First-principles data

[PET-OMat-S (machine-learned potential)] Ti2CdI4 [C2/m] (remark: doubtful: it relaxed to a cell whose proportions differ from the given one's by over 8%): V/N = 37.6 A^3/atom
[SevenNet-0 (machine-learned potential)] cubic Li1 Rh1 Sb1 Y1 [#216]: min. optical phonon freq. at Γ (imag. as negative) = 98.19 cm⁻¹
[r2SCAN meta-GGA] tetragonal Ir1 O2 [#136]: V/N = 10.6 A^3/atom; vs expt.: volume 10.68 Å³/atom (diffraction)
[r2SCAN meta-GGA] tetragonal Cu1 In4 La2 Pd3 [#115]: density = 8.191 g/cm^3, average nearest-neighbour interatomic distance = 2.798 Å, lattice constant a = 4.641 Å, unit-cell parameter c = 10.54 Å, average distance from the In site to the atoms in its nearest-neighbour shell = 2.668 Å
[HSE06 hybrid DFT] rhombohedral Cd7 Se3 Te4 [#160], +2.4% shear strain between [1-100] and [0001]: calculated energy gap = 1.02 eV
[r2SCAN+D3(BJ)] trigonal Mo1 S2 Se4 Ta2 [#156]: V/N = 21.3 A^3/atom
[r2SCAN meta-GGA] Sr2Zn3Ga4Si [P-4m2], +0.8% biaxial strain in the (001) plane: lattice constant a = 4.354 Å, unit-cell parameter c = 10.70 Å, density = 5.554 g/cm^3, average nearest-neighbour interatomic distance = 2.711 Å, shortest Ga nearest-neighbour distance = 2.523 Å, maximum first-shell bond length around gallium = 2.596 Å
[r2SCAN meta-GGA] Cu2YMnSe4 [I-42m]: formation energy per atom = -0.88 eV/atom
[GGA-PBEsol] tetragonal Co1 Ni1 Pt6 [#123]: min. optical phonon freq. at Γ (imag. as negative) = 82.82 cm⁻¹
[DD-PBE0] CdMg2ZnTe4 [Pmm2]: calculated minimum direct band gap = 2.324 eV
[PET-OMat-S (machine-learned potential)] cubic Se4 Si1 Zn2 [#227], on the lattice of Ni2SiSe4: Hill-averaged shear modulus GH = 25.85 GPa, E_Hill = 71.67 GPa, stiffness matrix element C11 = 125.6 GPa, stiffness matrix element C12 = 94.64 GPa, stiffness matrix element C44 = 36.43 GPa, isotropic Poisson ratio (VRH) = 0.386
[r2SCAN+D3(BJ)] monoclinic Pt1 Se3 Te1 Zr1 [#8], at 0.5 GPa: D(E) averaged from about 0.2 eV below to about 0.2 eV above EF = 0.202 states/eV per atom
[DFT-LDA] Ag2YAsO4 [P2/m], on the lattice of Na2YAsO4: D(E) averaged from about 0.2 eV below to about 0.2 eV above EF = 0.043 states/eV per atom
[r2SCAN meta-GGA] tetragonal Cu5 O4 P1 Te1 [#129]: V/N = 13.1 A^3/atom
[r2SCAN meta-GGA] InTaO4 [P1]: average electron effective mass = 1.44 m_0
[r2SCAN+D3(BJ)] monoclinic Sb1 Se4 Te1 [#15]: V/N = 26.9 A^3/atom
[r2SCAN meta-GGA] KAuH2S2 [Pm], on the lattice of RbAuH2S2: average electron effective mass = 0.25 m_0
[SevenNet-0+D3(BJ) (machine-learned potential)] rhombohedral B1 In6 Sb7 [#146]: formation energy per atom = 0.08 eV/atom
[r2SCAN+rVV10] orthorhombic Au1 C1 Cl1 Se1 [#63], -1.5% biaxial strain in the (010) plane, other dimensions held: average electron effective mass = 0.82 m_0
[EAM (force field)] Co4Cu5 [I4/mmm]: bulk modulus B0 = 134 GPa
[r2SCAN+D3(BJ)] C2N2Te2 [P212121], at 1 GPa: calculated minimum direct band gap = 2.257 eV
[r2SCAN meta-GGA] MgCdZn5O7 [R3m], at 2.5 GPa: calculated minimum direct band gap = 0.837 eV
[r2SCAN meta-GGA] tetragonal Ag4 O5 Se1 [#87]: V/N = 12.6 A^3/atom
[r2SCAN meta-GGA] rhombohedral Cd1 Hg3 S2 Te2 [#160], +2% uniaxial strain along [1-100], other dimensions held: ΔE vs. the undeformed cell = 2.291 meV atom⁻¹, tension-positive uniaxial stress = 1.303 GPa